Calculations on monoclinic Mo4Y2O15 [P21/c, No. 14] (single point on the r2SCAN geometry) with G0W0 from r2SCAN yield a calculated least direct gap of 5.81 eV.
Calculations on zinc-blende boron monophosphide (single point on the r2SCAN geometry) with RPA yield a bulk modulus of 171 GPa. In experiments on BP (F-43m), the bulk modulus is 179 GPa (cubic zinc-blende, single crystal, 300 K, single-crystal synchrotron XRD in diamond anvil cell).
With r2SCAN+rVV10, we obtain for Gd(NO3)(OH)2 [P21] a calculated band gap of 4.11 eV.
Calculations on monoclinic EuK2SiSe5 [P21/c, No. 14] with optB88-vdW yield a lattice constant a of 11.704 Å, a lattice constant b of 9.831 Å, a lattice constant c of 8.851 Å and a cell angle β of 90.61 degrees.